Calculated properties

LDA predicts that CdZrCSe (space group P3m1) (uniaxially strained by -2% along [0001]) has a strain-induced change in total energy of 2.310 meV per atom and a uniaxial stress (tension positive) of -1.776 GPa. PBEsol gives NiAgIn (space group P3m1) (-2% uniaxial strain along [1-100]) an electronic DOS in a window of about ±0.2 eV centered on the Fermi energy of 0.493 states/eV per atom, a strain-induced change in total energy of 1.452 meV per atom and a uniaxial stress (tension positive) of -1.286 GPa. r2SCAN+rVV10 predicts that spinel FeCr2O4 (-2% (001) biaxial strain) has a maximum atom-resolved spin moment of 3.199 μB. PBE gives a two-dimensional crystal of HfZrS2Se2 an ionization potential of 5.80 eV. PBEsol predicts that PtPdNi2Si4 (space group Pm) (+2.4% (010) biaxial strain) has a volume of 13.4 Å³ per atom. PET-OMAD-S+D3(BJ) (machine-learned potential) gives AgInPCl (space group P3m1) (+1.5% (10-10) biaxial strain) a softest optical mode frequency at q = 0 (negative if unstable) of 31.17 cm-1. r2SCAN gives Pd2CrO4 (space group Fd-3m) a net magnetization of 0.00 μB/atom. LDA predicts that Ga3P2N (space group Cmc21) (+2.4% uniaxial strain along [001]) has a harmonic average of the effective mass of holes over crystal directions of 0.298 m_0. PBE predicts that La3Ni13C2 (space group P6/mmm) has a formation enthalpy of -0.23 eV/atom. PBE predicts that a two-dimensional crystal of MoWS4 has an ionization potential of 5.81 eV. MACE-MPA-0 (machine-learned potential) gives Sr2ZrHfO6 (space group I4/m) a volume of 14.2 Å³ per atom. mBJ predicts that KNaH4N2 (space group Pm) (P = 3 GPa) (remark: doubtful) has a harmonic average of the effective mass of holes over crystal directions of 2.117 m_0. PBEsol predicts that Ga3P2Sb (space group P3m1) has a bulk modulus B0 of 69 GPa. Measurements on InTe (Fm-3m) find a volume of 29.22 Å³/atom (diffraction). LDA predicts that InTe (space group P-6m2) has a volume of 33.6 Å³ per atom. r2SCAN gives HfZrO4 (space group Cmmm) a formation enthalpy of -3.81 eV/atom. PBE0@PBE gives BaSrZr2O6 (space group P4/mmm) ((001) biaxial strain, ε∥ = +1.5%, ε⊥ = 0) a calculated Eg (direct) of 6.012 eV. PBE+U gives ZnCrNiO4 (space group Imma) a formation enthalpy of -1.76 eV/atom. PBE gives CaZnPt3O8 (space group R3m) a formation enthalpy of -1.06 eV/atom. PET-OMat-S (machine-learned potential) gives CoPd (space group R-3m) (-1% uniaxial strain along [0001]) a volume of 13.3 Å³ per atom. MS2 predicts that HfZrC2 (space group R-3m) has an electronic DOS in a window of about ±0.2 eV centered on the Fermi energy of 0.136 states/eV per atom. PBEsol gives a two-dimensional crystal of PbO an EA of 2.09 eV. r2SCAN predicts that Sr2Mn2O5 (space group Pbam) (spins ferromagnetic) has a net magnetization of 0.89 μB/atom. LDA (VWN) gives BN (space group Fmm2) (uniaxially strained by +2.4% along [100]) an electron effective mass of 0.48 m_0. PBE predicts that In2AlP3 (space group I-4m2) has a calculated electronic band gap of 1.41 eV.